Calculated properties

* Cs2I5OTa in #107: DFT (PBEsol) (remark: without LO-TO splitting) top zone-centre optical mode 928 1/cm
* TaTiO<sub>4</sub> in P2/c: HISS net spin moment 0.17 μ_B/atom
* FeMo<sub>4</sub>Zr<sub>9</sub> in P6<sub>3</sub>/mmc: DFT (PBE) volume per atom 20.1 A^3/atom
* Al<sub>5</sub>Ru<sub>4</sub>Ni in P3m1: r2SCAN meta-GGA average DOS within approximately ±0.2 eV of the Fermi level 0.598 states/eV per atom
* Fe7Mn3PdNi3 in P4mm: DFT (PBEsol) (remark: doubtful) min. optical phonon freq. at Γ (imag. as negative) 53.64 1/cm
* TiHf<sub>2</sub>Cu<sub>6</sub>As<sub>6</sub> in P-31m: r2SCAN meta-GGA average DOS within approximately ±0.4 eV of the Fermi level 0.273 states/eV per atom
* MgSb2O6 in P-31m: HSE06 hybrid DFT formation energy from the elements -1.77 eV atom⁻¹ [experiment: MgSb2O6 (P42/mnm): formation enthalpy -1733 kJ/mol (at 298 K, from the Gibbs energy and entropy)]
* CoCu<sub>2</sub>Nb in P4/mmm: PET-OMat-S (machine-learned potential) min. optical phonon freq. at Γ (imag. as negative) 100.3 1/cm
* PtMn in P4/mmm, +2% biaxial strain in the (100) plane: DFT (PBEsol) net spin moment 0.00 μ_B/atom
* Ru<sub>2</sub>MoNb<sub>3</sub> in P4/mmm, uniaxial [001] strain of +1.5%: r2SCAN meta-GGA (remark: doubtful: the k-mesh, or the interpolation on it, may be too coarse) average DOS within approximately ±0.2 eV of the Fermi level 0.724 states/eV per atom
* SnNaH in P2<sub>1</sub>/m: BEEF-vdW formation energy from the elements -0.09 eV atom⁻¹
* C<sub>18</sub>H<sub>12</sub>N<sub>4</sub> in P-1, pressure: 1 GPa: r2SCAN+rVV10 m<sub>e</sub>* 0.94 m_e
* Sc<sub>2</sub>Rb<sub>2</sub>Sb<sub>2</sub>S in I4/mmm: LAK theoretical electronic band gap 0.00 eV
* Ni<sub>6</sub>CrY in P4/mmm: DFT-LDA volume per atom 11.7 A^3/atom
* CdPb<sub>4</sub>S<sub>2</sub>Te<sub>3</sub> in Cm, pressure: 1 GPa: PET-MAD-S 1.6 (machine-learned potential) volume per atom 29.9 A^3/atom
* Nb2TiVO8 in Cmmm: HISS maximum atom-resolved spin moment 1.667 Bohr magnetons
* ZnRb<sub>2</sub>H<sub>4</sub> in I4/mmm: BEEF-vdW volume per atom 17.3 A^3/atom
* In<sub>3</sub>VO<sub>6</sub> in R3, ↑↓↑↓ spin stacking of (10-10) planes: DFT (PBEsol) (remark: doubtful: the average over energy may be far from the value at the Fermi level itself, and can even change the other way) average DOS within approximately ±0.4 eV of the Fermi level 0.399 states/eV per atom
* Nb7Cr in I4/mmm: OFR2 average DOS within approximately ±0.2 eV of the Fermi level 1.344 states/eV per atom
* VNbO<sub>5</sub> in Cc: r2SCAN meta-GGA shortest center-to-vertex distance in the O coordination polyhedron 1.631 Å, maximum first-shell O–neighbour separation r<sub>max</sub> 2.163 Å
* Sn4Se3Te in Cmmm, +2.4% biaxial strain in the (010) plane: DFT (PBEsol) energy difference ΔE with respect to the unstrained lattice 13.44 meV/atom, ⟨σ<sub>∥</sub>⟩ (tension positive) 3.086 GPa
* RbGeBi in P6<sub>3</sub>mc: DFT (PBEsol) (remark: without LO-TO splitting) top zone-centre optical mode 189 1/cm
* Ca<sub>4</sub>PSe<sub>2</sub>Cl in I4/mmm: MACE-MPA-0 (machine-learned potential) volume per atom 26.1 A^3/atom
* ordered Sn<sub>2</sub>CTe<sub>0.5</sub>Se<sub>0.5</sub> in P-6m2, pressure: 6 GPa: DFT-LDA volume per atom 18.3 A^3/atom
* YPt2Ni in P4/mmm: DFT (PBEsol) C12 138.4 GPa, C13 137.1 GPa, C33 265.2 GPa, C44 91.05 GPa, maximum atom-resolved spin moment 0.284 Bohr magnetons, isotropic Poisson ratio (VRH) 0.304
* ordered Mg<sub>0.5</sub>Zn<sub>0.5</sub>O in R3m: SevenNet-0 (machine-learned potential) formation energy from the elements -2.06 eV atom⁻¹
* CrOF<sub>2</sub> in P4/mmm: MS0 (remark: not the ground state) volume per atom 13.0 A^3/atom
* ZrSn<sub>2</sub>S<sub>4</sub>Te<sub>2</sub> in P-3m1, uniaxial [11-20] strain of -2.25%: WC average DOS within approximately ±0.2 eV of the Fermi level 0.314 states/eV per atom
* Ga<sub>5</sub>FeY in P4/mmm: HSE06 hybrid DFT average DOS within approximately ±0.2 eV of the Fermi level 0.302 states/eV per atom
* ordered Au<sub>2</sub>Si<sub>0.25</sub>Ge<sub>0.75</sub>S<sub>3</sub> in P1: r2SCAN meta-GGA volume per atom 24.0 A^3/atom
* AuAg<sub>7</sub>Ca<sub>2</sub>P<sub>4</sub> in Pm, (001) biaxial strain, ε = +2.4%: r2SCAN meta-GGA cell length a 8.071 Å, lattice constant b 4.260 Å, lattice parameter c 7.803 Å, crystal density 7.155 g/cc, mean nearest-neighbour distance 2.603 Å, shortest center-to-vertex distance in the P coordination polyhedron 2.450 Å
* CuSbTe<sub>3</sub> in Cmc2<sub>1</sub>: MACE-MPA-0 (machine-learned potential) volume per atom 31.9 A^3/atom